| Compound | Symmetry | Case | Theory | Remark | Result | lab value |
|---|---|---|---|---|---|---|
| TiSiO4 | P2, no. 3 | -3% uniaxial strain parallel to [001] | PBEsol | - | cell volume per atom 15.5 A^3/atom | - |
| Cs2Ge2Cl3Br3 | Cm, no. 8 | 1 GPa | PET-OMat-S (machine-learned potential) | - | cell volume per atom 33.5 A^3/atom | - |
| Y4Sb2Se3 | P-43m | on the lattice of Y4Sb2Te3 | PBE | - | electron band mass 0.23 m_0 | - |
| HfTi7Si7Ge | Pm | at 1.5 GPa | WC | - | electronic density of states near the Fermi level (within about 0.4 eV) 0.401 states/eV per atom | - |
| Ni3Cu3Sn2 | R3m, no. 160 | 10 GPa | PET-OMat-S (machine-learned potential) | - | cell volume per atom 12.8 A^3/atom | - |
| Ge5C7 | Pmm2, no. 25 | - | PET-OMAD-S (machine-learned potential) | - | cell volume per atom 10.8 A^3/atom | - |
| Ir2TlPb2 | P-3m1, no. 164 | uniaxial [0001] strain of +2.4%, laterally clamped | PBEsol | - | mean NN distance 2.858 Å; min. Pb–1NN distance 2.857 Å; largest Pb–ligand distance in the first coordination shell 3.342 Å | - |
| BaPbHf2O6 | Pmm2 | - | r²SCAN | - | cell volume per atom 14.3 A^3/atom | - |
| monoclinic HfO2 | P21/c, no. 14 | +0.5% biaxial strain parallel to (010) | PBEsol | - | largest O–ligand distance in the first coordination shell 2.241 Å; strain perpendicular to the (010) plane -0.399 % | - |
| CaCdCl4 | - | sheet, -1.5% uniaxial strain in its plane, at right angles to a shortest lattice vector | HSE06 | - | electron affinity χ 3.50 eV | - |
| SnGe2O6 | C222, no. 21 | - | PBE | without LO-TO splitting | top zone-centre optical mode 969 cm-1 | - |
| PtPdSe4 | P21/c, no. 14 | +0.8% uniaxial strain parallel to [001] | PBEsol | - | largest Se–ligand distance in the first coordination shell 2.443 Å; average transverse strain -0.329 % | - |
| ScBi2GaO6 | R-3, no. 148 | -2% biaxial strain parallel to (0001) | PBEsol | - | ΔE vs. the undeformed cell 10.79 meV/atom; average in-plane stress (tensile positive) -6.845 GPa | - |
| K3CoF6 | Fm-3m, no. 225 | biaxially strained by +4.5% in the (001) plane, cell otherwise fixed | PBEsol | - | total magnetic moment per atom 0.40 Bohr magnetons per atom | - |
| Ca4CI4 | I4/mmm, no. 139 | - | PET-MAD-S 1.6+D3(BJ) (machine-learned potential) | without LO-TO splitting | top zone-centre optical mode 360 cm-1 | - |
| layered LiTiO2 | R-3m | - | AM05 | - | cell volume per atom 9.0 A^3/atom | - |
| Ag3Au5 | I4/mmm | - | PBE | - | calculated band gap Eg 0.00 eV | - |
| MnTiO3 | R3c, no. 161 | +1.5% biaxial strain parallel to (0001) | r²SCAN | - | lattice constant a 5.252 Å; unit-cell parameter c 13.63 Å; theoretical density 4.615 g/cc; mean NN distance 1.926 Å; min. Ti–1NN distance 1.877 Å; largest Ti–ligand distance in the first coordination shell 1.877 Å | unstrained MnTiO3 (LiNbO3 structure (MnTiO3 II), R3c): a = 5.205, c = 13.7 Å; unstrained MnTiO3 (LiNbO3 structure (MnTiO3-II), R3c): density = 4.68 g/cm³ |
| Pt2Si | P63/mmc, no. 194 | 12 GPa | PBEsol | - | cell volume per atom 13.8 A^3/atom | Pt2Si (I4/mmm) at ambient pressure: volume = 15.49 Å³/atom (diffraction) |
| InGaAl2N4 | Pmm2 | - | PBEsol | - | formation energy per atom -0.83 eV atom⁻¹ | - |
| Sn3GeSi2N8 | Pm | +1.5% uniaxial strain along [010], other dimensions held | optB88-vdW | doubtful | hole effective mass mh* harmonically averaged over directions 1.732 m_0 | - |
| rhombohedral KNbO3 | R3m, no. 160 | - | PET-MAD-S 1.6 (machine-learned potential) | - | cell volume per atom 13.1 A^3/atom | KNbO3 (P4mm): volume = 12.98 Å³/atom (diffraction) |
| Sc2YN3 | I4/mmm | - | PET-MAD-S 1.6 (machine-learned potential) | without LO-TO splitting | top zone-centre optical mode 585 cm-1 | - |
| AsSb3Se3Te3 | Cm | - | PBE+D3(BJ) | - | theoretical density 6.197 g/cc; mean NN distance 2.707 Å; lattice constant a 14.36 Å; b-axis length 4.033 Å; unit-cell parameter c 9.827 Å; interaxial angle β in the conventional cell 93.39 degrees | - |
| ScYAl2O6 | P4/mmm, no. 123 | 20 GPa | PBE | - | calculated band gap Eg 1.91 eV | - |
| Ba2SrTi3O9 | Cm, no. 8 | -0.5% biaxial strain parallel to (001) | PBE | - | ΔE vs. the undeformed cell 0.669 meV/atom; average in-plane stress (tensile positive) -1.349 GPa | - |
| MgZnF4 | I41/amd, no. 141 | - | PBE | - | calculated band gap Eg 4.36 eV | - |
| Ge9Si5 | R3m, no. 160 | biaxially strained by +1.6% in the (0001) plane, cell otherwise fixed | PBEsol | - | mean NN distance 2.420 Å; min. Si–1NN distance 2.352 Å; largest Si–ligand distance in the first coordination shell 2.440 Å | - |
| B-Ta2O5 | C2/c, no. 15 | +2.4% biaxial strain parallel to (001) | GLLB-SC | - | calculated band gap Eg 5.42 eV | unstrained Ta2O5 (phase not stated): band gap = 4.0 eV |
| rutile TiO2 | P42/mnm | -1.5% biaxial strain in the (001) plane | r²SCAN | - | cell volume per atom 10.2 A^3/atom | unstrained TiO2 (P42/mnm): volume = 10.40 Å³/atom (diffraction) |
| W2SSe3 | Pmn21, no. 31 | -1.5% biaxial strain parallel to (001) | GFN1-xTB (tight binding) | - | cell volume per atom 17.9 A^3/atom | - |
| L10 NiFe | - | +1% uniaxial strain parallel to [001] | PBEsol | without LO-TO splitting | top zone-centre optical mode 295 cm-1 | - |